First-principles data

[GW (G0W0@r²SCAN)] double perovskite lanthanum magnesium titanate, start: r²SCAN: calculated band gap = 5.54 eV
[PBE+D3] Si5N2Te2Cl10 in P1: calculated band gap = 2.51 eV
[HSE06 hybrid DFT] LiNbNi2Sb2 in I-42d: calculated band gap = 0.63 eV
[r²SCANh] MnH2 (manganese dihydride) in Fm-3m: calculated band gap = 0.00 eV
[r2SCAN meta-GGA] Hf3Co4Sn in P4/mmm: calculated band gap = 0.00 eV
[HSE06 hybrid DFT] PbSb2O6-type strontium metaantimonate: calculated band gap = 4.88 eV [experimental value: band gap = 5.0 eV (powder, optical)]
[r²SCANh] ordered Hg0.5Cd0.5O in R-3m: calculated band gap = 1.74 eV
[GGA-PBE] monoclinic RbTaO3 in C2/m: calculated band gap = 3.61 eV